First-principles data

## rhombohedral Cd3Mg2STe4 (R3m, rhombohedral)
PBEsol results
Θ_D (elastic): 175.0 K

## orthorhombic CdCsCuSe2 (Cmme, orthorhombic)
TPSS results
remark: doubtful: it includes the strain energy of another functional's geometry
heat of formation: -0.67 eV atom⁻¹

## trigonal AlGaP2 (P3m1, trigonal), +3% uniaxial strain along [11-20]
r²SCAN results
a-axis length: 3.854 angstrom
lattice constant c: 6.316 angstrom
ρ: 3.182 g/cc
mean nearest-neighbour (NN) spacing: 2.364 angstrom
min. Ga–1NN distance: 2.366 angstrom
maximum first-shell bond length around gallium: 2.391 angstrom

## delafossite CuInO2 (R-3m, rhombohedral), +3.6% shear strain between [11-20] and [1-100]
PBEsol+D3(BJ) results
remark: without LO-TO splitting
highest optical phonon frequency at Γ: 672 cm^-1
experiment: unstrained CuInO2 (3-layer polytype, R-3m): highest zone-centre phonon 678 cm⁻¹ (powder, Raman)

## tetragonal Ag3AuNi2 (P4/mmm, tetragonal)
HSE06 results
net spin moment: 0.36 μB/atom

## tetragonal AlCo2Si (P4/mmm, tetragonal)
PBEsol+SOC results
net spin moment: 0.28 μB/atom

## orthorhombic O2Si (C222_1, orthorhombic)
PBEsol results
Θ_D (elastic): 447.0 K
experiment: O2Si (amorphous): Debye temperature 494 K (from elastic constants, Spectrosil fused silica, sound velocities)

## hexagonal AlPt3 (P-6m2, hexagonal), on the lattice of Au3Al
HSE06 results
calculated E_g: 0.00 eV

## tetragonal AgLi2S4Sb (I-42m, tetragonal), on the lattice of Li2AgAsS4
HSE06 results
calculated minimum direct band gap: 2.712 eV

## Sn2Si3 (R-3m)
PBEsol+SOC results
DOS near E_F (about ±0.2 eV): 0.029 states/eV per atom

## orthorhombic Ir2Mg3Pd (Cmmm, orthorhombic)
HSE06 results
remark: without LO-TO splitting
highest optical phonon frequency at Γ: 328 cm^-1

## rhombohedral MgS2Te2Zn3 (R3m, rhombohedral)
PBEsol results
hole eff. mass (directional harmonic avg.): 0.302 m₀

## cubic FeIrTaZn (F-43m, cubic)
r²SCAN results
lowest Γ-point phonon frequency excluding acoustic modes (imaginary reported as negative): 174.5 cm^-1

## rhombohedral Sc2SeTe (R-3m, rhombohedral)
SOGGA results
DOS near E_F (about ±0.2 eV): 0.546 states/eV per atom
mean Fermi speed: 3.461 10⁵ m/s

## CoPS (Pmn21)
HSE06 results
calculated minimum direct band gap: 1.897 eV

## trigonal CaGeIn (P3m1, trigonal), on the lattice of BaInGe
BEEF-vdW results
DOS near E_F (about ±0.2 eV): 0.563 states/eV per atom
mean Fermi speed: 4.776 10⁵ m/s

## monoclinic Co2Ir2Ni (Cm, monoclinic)
PBEsol results
excess enthalpy over a mechanical mixture of I4/m Ir4Ni and I4/m Co4Ni: 13.25 meV atom⁻¹
Poisson's ratio (Hill): 0.270
polycrystalline longitudinal elastic wave velocity v_l: 5.557 km/s
v_t (polycrystal): 3.120 km/s
Θ_D (elastic): 453.5 K

## rhombohedral O3SbY (R3m, rhombohedral), at 1.5 GPa
r2SCAN0 results
calculated minimum direct band gap: 5.788 eV

## tetragonal OSb2Sr4 (I4mm, tetragonal), -1.2% biaxial strain in the (001) plane
PET-OMat-S+D3(BJ) (machine-learned potential) results
strain-induced change in total energy: 2.441 meV atom⁻¹
average in-plane stress (tensile positive): -1.084 GPa

## monoclinic I4InNaRb2 (P2/m, monoclinic)
PBEsol results
m_e*: 0.49 m₀

## hexagonal AsLiSr (P6_3/mmc, hexagonal)
HISS results
Θ_D (elastic): 349.5 K

## orthorhombic Ga2TaZr3 (Fmm2, orthorhombic)
SCAN results
remark: doubtful: the average over energy may be far from the value at the Fermi level itself, and can even change the other way
DOS near E_F (about ±0.2 eV): 0.698 states/eV per atom

## Mg2ZnS3 (P-3m1)
HSE06 results
calculated E_g: 2.66 eV

## monoclinic AgCu2Pt (P2/m, monoclinic)
PBEsol results
compression modulus: 180 GPa